DFT results

B2 PdIn by GGA-PBEsol => formation energy -0.53 eV per atom [experimental value: formation enthalpy -122.8 kJ/mol (powder, 320 K, liquid-tin solution calorimetry)]